Simulation summary

compound & symmetry & method & result & measured \\
\hline
Al4TeSeS2 & P3m1 & PET-MAD-S 1.6+D3(BJ) (machine-learned potential) & Voigt–Reuss–Hill shear modulus 18.88 GPa; polycrystalline Young's modulus (Hill) 47.13 GPa; second-order elastic constant C11 96.79 GPa; second-order elastic constant C12 26.52 GPa; second-order elastic constant C13 10.22 GPa; second-order elastic constant C33 34.22 GPa & - \\
Nb1 S8 Ta1 W2 & Pm, #6 & PET-OMAD-S (machine-learned potential) & Voigt–Reuss–Hill shear modulus 68.76 GPa; polycrystalline Young's modulus (Hill) 121.4 GPa; isotropic Poisson ratio (VRH) -0.117; isotropic aggregate V_P 4.219 km s⁻¹; polycrystalline transverse sound velocity 3.136 km s⁻¹; Debye temperature from elastic wave velocities 384.8 K & - \\
InGa2P2As & P3m1 & GFN1-xTB (tight binding) & Voigt–Reuss–Hill shear modulus 29.61 GPa; polycrystalline Young's modulus (Hill) 77.29 GPa; second-order elastic constant C11 105.5 GPa; second-order elastic constant C12 45.78 GPa; second-order elastic constant C13 40.26 GPa; second-order elastic constant C33 133.3 GPa & - \\
As2 Ga5 P2 Sb1 & R3m, #160 & GFN1-xTB (tight binding) & Voigt–Reuss–Hill shear modulus 26.90 GPa; polycrystalline Young's modulus (Hill) 70.32 GPa & - \\
Al1 H4 Rb1 & I-4m2, #119 & DFT (PBEsol) & Voigt–Reuss–Hill shear modulus 2.15 GPa; polycrystalline Young's modulus (Hill) 6.03 GPa; second-order elastic constant C11 15.80 GPa; second-order elastic constant C12 14.42 GPa; second-order elastic constant C13 5.49 GPa & - \\
BiSb5Te6 & P3m1 & PET-OMAD-S+D3(BJ) (machine-learned potential) & Voigt–Reuss–Hill shear modulus 20.30 GPa; polycrystalline Young's modulus (Hill) 53.65 GPa; second-order elastic constant C11 76.32 GPa; second-order elastic constant C12 29.53 GPa; second-order elastic constant C13 44.10 GPa; second-order elastic constant C33 62.18 GPa & - \\
Bi1 Mg2 O12 Sb3 & Cmm2, #35 & DFT (r2SCAN) & Voigt–Reuss–Hill shear modulus 96.34 GPa; polycrystalline Young's modulus (Hill) 244.0 GPa; isotropic Poisson ratio (VRH) 0.267; isotropic aggregate V_P 6.827 km s⁻¹; polycrystalline transverse sound velocity 3.852 km s⁻¹ & - \\
Cd1 Mg1 O6 Sn2 & R3, #146 & MACE-MPA-0 (machine-learned potential) & Voigt–Reuss–Hill shear modulus 56.48 GPa; polycrystalline Young's modulus (Hill) 148.6 GPa; second-order elastic constant C11 258.4 GPa; second-order elastic constant C12 120.7 GPa; second-order elastic constant C13 75.40 GPa; second-order elastic constant C33 181.8 GPa & - \\
hexagonal GaN & - & DFT (r2SCAN) & Voigt–Reuss–Hill shear modulus 112.6 GPa; polycrystalline Young's modulus (Hill) 283.6 GPa; second-order elastic constant C11 354.6 GPa; second-order elastic constant C12 134.1 GPa; second-order elastic constant C13 94.19 GPa & shear modulus = 123 GPa (isotropic average of measured elastic constants), Young's modulus = 308 GPa (single crystal), C11 = 390 GPa (single crystal, 300 K), C12 = 145 GPa (wurtzite, single crystal, bulk), C13 = 106 GPa (single crystal, 300 K) \\
O1 P1 Ta1 & P21/c, #14 & MACE-MPA-0 (machine-learned potential) & Voigt–Reuss–Hill shear modulus 37.56 GPa; polycrystalline Young's modulus (Hill) 101.6 GPa; isotropic Poisson ratio (VRH) 0.352; isotropic aggregate V_P 4.338 km s⁻¹; polycrystalline transverse sound velocity 2.071 km s⁻¹; Debye temperature from elastic wave velocities 285.0 K & - \\
Cd1 S3 Zn2 & P63mc, #186 & DFT (r2SCAN) & Voigt–Reuss–Hill shear modulus 26.49 GPa; polycrystalline Young's modulus (Hill) 70.58 GPa; second-order elastic constant C11 103.9 GPa; second-order elastic constant C12 52.43 GPa; second-order elastic constant C13 45.70 GPa & - \\
ordered Sc0.75Al0.25N & Pmmm, #47 & DFT (PBEsol) & Voigt–Reuss–Hill shear modulus 164.1 GPa; polycrystalline Young's modulus (Hill) 394.3 GPa; isotropic Poisson ratio (VRH) 0.201; isotropic aggregate V_P 10.10 km s⁻¹; polycrystalline transverse sound velocity 6.177 km s⁻¹ & - \\